DFT results

With r²SCAN, we obtain for Heusler MgPd$_2$In a volume of 16.6 Å³/atom.
Calculations on CaCuAuGa2 (P4/nmm) with r²SCAN yield a volume of 18.9 Å³/atom.
With r²SCAN, we obtain for RbNaFe$_2$O$_4$ (Pc) a volume of 15.4 Å³/atom.
With r²SCAN, we obtain for La2Pd2O5 (P42/m) a volume of 14.1 Å³/atom. Experiment gives it a volume of 14.05 Å³/atom (diffraction).
With GGA-PBEsol, we obtain for Lu$_4$AgCu$_3$O$_{12}$ (Pm) a volume of 11.7 Å³/atom.
With GGA-PBEsol, we obtain for Zr$_3$P (Pnma) a volume of 19.2 Å³/atom.
With r2SCAN+rVV10, we obtain for CsBeAlAs2 (I-4m2) a volume of 24.0 Å³/atom.
Calculations on RbHoF4 (P6/mmm) with r2SCAN+rVV10 yield a volume of 18.3 Å³/atom.
Calculations on CdZn$_2$F$_6$ (R-3) with r2SCAN+rVV10 yield a volume of 12.4 Å³/atom.
With r²SCAN, we obtain for Y$_3$BiO$_4$Br$_4$ (P4mm) a volume of 21.3 Å³/atom.
Calculations on KMnFeS$_3$ (C222$_1$) with r2SCAN+rVV10 yield a volume of 22.9 Å³/atom.
Calculations on BaYb$_2$NiO$_5$ (Immm) with r2SCAN+U yield a volume of 13.3 Å³/atom. Measurements on it find a volume of 13.11 Å³/atom (diffraction).
With GGA-PBE, we obtain for ZnIn$_2$Cl$_4$ (P2$_1$) a volume of 34.1 Å³/atom.
With r2SCAN+U, we obtain for Co$_2$CrSbO$_6$ (R3) a volume of 10.7 Å³/atom.
With r²SCAN, we obtain for ScB$_2$C$_2$ (Pbam) a volume of 9.2 Å³/atom.
With r²SCAN, we obtain for BZT (barium zinc tantalate) a volume of 13.8 Å³/atom.
With r²SCAN, we obtain for CuIrNb$_2$O$_8$ (Imm2) a volume of 11.1 Å³/atom.
With r²SCAN, we obtain for Cs$_2$AgCuF$_6$ (I4/mmm) a volume of 16.3 Å³/atom.
With GGA-PBE, we obtain for witherite (BaCO3) (Pnma) a volume of 16.3 Å³/atom. When it is measured, the volume is 15.23 Å³/atom (298 K, diffraction).
Calculations on NaSr$_2$Cu$_3$As$_3$ (P-62m) with r2SCAN+rVV10 yield a volume of 21.6 Å³/atom.
Calculations on Rb2MoBr6 (I4/mmm) with r²SCAN yield a volume of 33.2 Å³/atom.
With r²SCAN, we obtain for Li$_2$Sr$_2$MnN$_4$ (C2/c) a volume of 13.0 Å³/atom.
Calculations on CsAu(SeO$_4$)$_2$ (C2/m) with r²SCAN yield a volume of 17.1 Å³/atom.
Calculations on ThRh (Pnma) with r²SCAN yield a volume of 23.2 Å³/atom.
Calculations on Cs$_3$Fe$_2$Cl$_7$F$_2$ (Cm) with r2SCAN+U+rVV10 yield a volume of 28.0 Å³/atom.
With r²SCAN, we obtain for Li$_2$HfN$_2$ (P-3m1) a volume of 9.9 Å³/atom.
With r2SCANh, we obtain for SnAs2O7 (P212121) a volume of 15.2 Å³/atom.
With r2SCAN+U, we obtain for FeRuO$_4$ (P2$_1$/c) a volume of 10.5 Å³/atom.
With HSE, we obtain for La$_3$MgAlS$_7$ (P6$_3$) a volume of 23.0 Å³/atom.
Calculations on ScAuGe (P63mc) with GGA-PBE yield a volume of 19.0 Å³/atom. In the lab, ScAuGe (P63mc) shows a volume of 18.34 Å³/atom (diffraction).
Calculations on Ba2MnTcO6 (Fm-3m) with r2SCAN+U yield a volume of 13.6 Å³/atom.
Calculations on LuPtSi2 (Immm) with GGA-PBE yield a volume of 17.6 Å³/atom.